DFT results

| Crystal | Space group | Functional | Remark | Result | expt. |
|---|---|---|---|---|---|
| orthoferrite FeSmO₃ | Pnma, orthorhombic | optB88-vdW | - | cell parameter a 5.682 Å; b-axis length 7.691 Å; c lattice constant 5.374 Å | a = 5.595, b = 7.707, c = 5.399 Å (powder XRD, on the paper's own axes) |
| ThMn12-type Be₁₂Ti | - | OFR2 | - | cell parameter a 7.322 Å; c lattice constant 4.161 Å | a = 7.35 Å (Mn12Th type) |
| theta-Al₂Cu | I4/mcm, tetragonal | DFT-HSE06 | - | cell parameter a 6.090 Å; c lattice constant 4.764 Å | a = 6.07, c = 4.87 Å (θ (tetragonal), precipitate in Al alloy matrix) |
| hexagonal Mn₂Ta | P6₃/mmc, hexagonal | DFT-PBEsol | - | cell parameter a 4.749 Å | a = 4.852, c = 7.911 Å (MgZn2 type (C14)) |
| orthorhombic VAgK₂S₄ | Fddd, orthorhombic | DFT-PBEsol | - | cell parameter a 5.687 Å; b-axis length 12.838 Å; c lattice constant 22.057 Å | a = 5.807, b = 12.939, c = 22.296 Å (diffraction, on the paper's own axes) |
| Cs2W3O9(TeO3) | P63 | r2SCAN+D4 | - | cell parameter a 7.329 Å; c lattice constant 12.423 Å | a = 7.328, c = 12.408 Å (296 K, diffraction) |
| chalcopyrite ZnSnAs2 | I-42d | DFT-r2SCAN | - | cell parameter a 5.864 Å; c lattice constant 11.765 Å | a = 5.851, c = 11.704 Å (chalcopyrite, 298 K) |
| Sn2Ta2O7 | Fd-3m | B3LYP | - | cell parameter a 10.723 Å | a = 10.48 Å (pyrochlore) |
| orthorhombic Sb₂Se₃ | - | DFT-PBE | - | cell parameter a 12.878 Å; b-axis length 4.031 Å; c lattice constant 11.545 Å | a = 11.68 Å (300 K, on the paper's own axes) |
| CoSb₃ skutterudite | - | vdW-DF3-opt2 | - | cell parameter a 9.069 Å | a = 9.039 Å |
| zinc-blende AlAs | F-43m | r2SCAN0 | - | cell parameter a 5.657 Å | a = 5.662 Å |
| orthorhombic CrCs₂O₄ | Pnma, orthorhombic | MS2 | - | cell parameter a 8.469 Å; b-axis length 6.296 Å; c lattice constant 11.240 Å | a = 8.363, b = 6.226, c = 11.135 Å (diffraction, on the paper's own axes) |
| wolframite-type MoMnO₄ | - | HSEsol | - | cell parameter a 4.758 Å; b-axis length 5.710 Å; c lattice constant 4.896 Å; β angle 90.63 ° | - |
| monoclinic Hg₃Tl₂Te₄ | C2/c, monoclinic | vdW-DF-cx | - | cell parameter a 12.550 Å; b-axis length 7.484 Å; c lattice constant 13.526 Å; β angle 117.71 ° | - |
| kagome Bi₅Ti₃Cs | - | DFT-PBE | - | cell parameter a 5.819 Å; c lattice constant 9.984 Å | - |
| trigonal SbI₃ | - | DFT (LDA) | - | cell parameter a 7.283 Å; c lattice constant 19.881 Å | a = 7.48 Å (BiI3 type) |
| hexagonal In₂BP₃O₁₂ | P6₃/m, hexagonal | revPBE | - | cell parameter a 8.396 Å; c lattice constant 7.979 Å | a = 8.17, c = 7.737 Å (293 K, diffraction) |
| cementite-type Pd₃Si | - | SCAN | - | cell parameter a 5.805 Å; b-axis length 7.516 Å; c lattice constant 5.234 Å | a = 5.735, b = 7.555, c = 5.26 Å (diffraction, on the paper's own axes) |
| body-centered cubic Rb | - | rev-vdW-DF2 | - | cell parameter a 5.547 Å | a = 5.59 Å (bcc) |
| Mn4Nb2O9 | P-3c1 | PBE+U | - | cell parameter a 5.387 Å; c lattice constant 14.500 Å | a = 5.326, c = 14.307 Å (synchrotron powder X-ray diffraction) |
| Co2TiGa | Fm-3m | PBE+D3 | - | cell parameter a 5.765 Å | a = 5.85 Å (Heusler) |
| trigonal FeBr₂ | P-3m1, trigonal | PBE+D3 | D3 may have made this false | cell parameter a 3.685 Å; c lattice constant 6.186 Å | a = 3.772 Å (CdI2 type) |
| kesterite ZnCu₂GeS₄ | - | r2SCAN-L | - | cell parameter a 5.325 Å; c lattice constant 10.554 Å | a = 5.342, c = 10.51 Å (X-ray diffraction) |
| tetragonal BaC₂ | I4/mmm, tetragonal | DFT (LDA) | - | cell parameter a 4.258 Å; c lattice constant 7.113 Å | a = 4.39, c = 7.04 Å (tetragonal CaC2 type) |
| orthorhombic BaH₂ | Pnma, orthorhombic | DFT-HSE06 | - | cell parameter a 6.812 Å; b-axis length 4.147 Å; c lattice constant 7.836 Å | a = 6.792, b = 4.168, c = 7.858 Å (diffraction, on the paper's own axes) |
| B2 CuY | - | DFT-PBE | - | cell parameter a 3.482 Å | a = 3.477 Å (CsCl type) |
| A15 V3Sn | Pm-3n | AM05 | - | cell parameter a 4.895 Å | a = 4.96 Å (X-ray diffraction) |
| orthoferrite FeTbO₃ | - | revPBE | - | cell parameter a 5.699 Å; b-axis length 7.727 Å; c lattice constant 5.346 Å | a = 5.33, b = 5.6, c = 7.65 Å (orthorhombic perovskite, single crystal, 300 K, Pbnm setting, x-ray diffraction, on the paper's own axes) |
| AuTeI | P21/c | DFT-PBE | - | cell parameter a 8.021 Å; b-axis length 7.899 Å; c lattice constant 7.412 Å; β angle 105.60 ° | a = 7.313, b = 7.624, c = 7.255 Å (crystal structure determination, on the paper's own axes) |
| monoclinic Pr₂Te₄O₁₁ | C2/c, monoclinic | DFT (LDA) | - | cell parameter a 12.483 Å; b-axis length 5.169 Å; c lattice constant 16.075 Å; β angle 106.61 ° | - |
| trigonal Ag₂RbSbS₄ | P3₂21, trigonal | DFT-PBE | - | cell parameter a 6.735 Å; c lattice constant 16.940 Å | a = 6.63, c = 16.7 Å (diffraction) |
| orthorhombic NbCsB₂O₆ | Pmn2₁, orthorhombic | RPBE | - | cell parameter a 7.654 Å; b-axis length 4.364 Å; c lattice constant 9.926 Å | a = 7.527, b = 3.988, c = 9.717 Å (diffraction, on the paper's own axes) |